We ran r²SCAN on ordered Ta₀.₃Nb₀.₇ (space group C2/m, monoclinic) (+0.5% biaxial strain in the (010) plane) and found that its average volume per atom is 18.1 Å3/atom.
When tetragonal CHN (space group I4mm) (at 3 GPa) is calculated with rev-vdW-DF2, the average volume per atom is 10.3 Å3/atom.
We ran PET-MAD-S 1.6 (machine-learned potential) on TaAsP (space group P2/c, monoclinic) and found that its average volume per atom is 17.0 Å3/atom.
When In₂PdNi₂ (space group P3m1, trigonal) is calculated with GGA-PBEsol, the average volume per atom is 16.1 Å3/atom.
When ordered Hg₀.₄Cd₀.₆Se₀.₈Te₀.₂ (space group Imm2, orthorhombic) is calculated with SOGGA11, the average volume per atom is 33.3 Å3/atom.
We ran GGA-PBEsol on ordered Mg₀.₅Cd₀.₅Zn₂P₂ (space group C2/m, monoclinic) and found that its average volume per atom is 17.4 Å3/atom.
We ran PET-MAD-S 1.6 (machine-learned potential) on BaMgBiF (space group P4/nmm) and found that its average volume per atom is 27.0 Å3/atom.
When Ni₅V (space group C2/m, monoclinic) is calculated with GGA-PBEsol, the average volume per atom is 10.6 Å3/atom.
When SbAs₃S₄Te₂ (space group Cm, monoclinic) is calculated with GGA-PBEsol, the average volume per atom is 28.3 Å3/atom.
We ran GGA-PBEsol on GaRhLa (space group P-62m, hexagonal) and found that its average volume per atom is 20.0 Å3/atom.
When Sc₄C₂SbAs (space group P-6m2, hexagonal) is calculated with PET-MAD-S 1.6 (machine-learned potential), the average volume per atom is 17.2 Å3/atom.
We ran r2SCAN+rVV10 on PtSSe (space group P3m1, trigonal) (-3% biaxial strain in the (0001) plane) and found that its average volume per atom is 20.1 Å3/atom.
When Cs3ScBr6 (space group Fm-3m) is calculated with r²SCAN, the average volume per atom is 43.5 Å3/atom.
When AlGa₅N₃As₃ (space group Cm, monoclinic) is calculated with PET-MAD-S 1.6 (machine-learned potential), the average volume per atom is 16.2 Å3/atom.
We ran GGA-PBEsol on Sn₃Si₄Ge₇ (space group R3m, rhombohedral) (R3m order with 14% unlike pairs) and found that its average volume per atom is 24.2 Å3/atom.
When PuGe₃ (space group P4/mmm, tetragonal) is calculated with SevenNet-0 (machine-learned potential), the average volume per atom is 17.9 Å3/atom.
When C₄H₁₀N₂O₄ (space group P2₁2₁2₁, orthorhombic) (-1% biaxial strain in the (001) plane) is calculated with r2SCAN+D3(BJ), the average volume per atom is 7.7 Å3/atom. As measured, unstrained C4H10N2O4 (P212121) has a volume of 8.11 Å³/atom (diffraction).
When Zn₂WZr₅ (space group I4/mmm, tetragonal) (-1% biaxial strain in the (110) plane) is calculated with CHGNet 0.3.0 (machine-learned potential), the average volume per atom is 20.0 Å3/atom.
We ran PET-OMat-S (machine-learned potential) on CoFeSi (space group P6₃/mmc, hexagonal) and found that its average volume per atom is 11.1 Å3/atom.
We ran GGA-PBEsol on hexagonal La₂O₂S (space group P-3m1, trigonal) (-1% uniaxial strain along [1-100]) and found that its average volume per atom is 19.2 Å3/atom. Measurements on unstrained La2O2S (P-3m1) find a volume of 19.70 Å³/atom (diffraction).
We ran MACE-MPA-0 (machine-learned potential) on Pd₃Te₈ (space group R-3, rhombohedral) and found that its average volume per atom is 26.6 Å3/atom.
We ran r2SCAN+SOC on AlCu₂Sr₂ (space group R-3m, rhombohedral) (+1.2% biaxial strain in the (0001) plane) and found that its average volume per atom is 30.0 Å3/atom.
We ran PET-MAD-S 1.6+D3(BJ) (machine-learned potential) on SeS (space group P1, triclinic) (remark: doubtful: it relaxed to a cell whose proportions differ from the given one's by over 8%) and found that its average volume per atom is 26.8 Å3/atom.
When RhTa (space group Pm-3m, cubic) is calculated with GGA-PBEsol, the average volume per atom is 15.8 Å3/atom.
We ran MS-PBEl on YbCl₂ (space group Pnnm, orthorhombic) and found that its average volume per atom is 28.3 Å3/atom. In the lab, YbCl2 (Pbca) shows a volume of 25.61 Å³/atom (diffraction).
When AlLu₄SiNO₈ (space group P2₁/c, monoclinic) is calculated with HSE06, the average volume per atom is 12.9 Å3/atom.
When ordered Mg₀.₅Cd₀.₂₅Zn₀.₂₅Te (space group Cm, monoclinic) (-1% uniaxial strain along [001]) is calculated with GGA-PBEsol, the average volume per atom is 32.1 Å3/atom.
We ran GGA-PBEsol on PbGe7 (space group P-4m2) and found that its average volume per atom is 24.9 Å3/atom.
When AuRh₆Cr (space group P4/mmm, tetragonal) is calculated with MS-PBEl (remark: doubtful), the average volume per atom is 13.9 Å3/atom.
When Ta2Nb7 (space group C2/m) (at 8 GPa) is calculated with GGA-PBEsol, the average volume per atom is 16.9 Å3/atom.
We ran HSE06 on AuCs₅O₂Te (space group P4/mmm, tetragonal) and found that its average volume per atom is 39.4 Å3/atom.
We ran GGA-PBEsol on famatinite-type In3GaAs4 (space group I-42m) (-1.5% uniaxial strain along [001]) and found that its average volume per atom is 26.6 Å3/atom.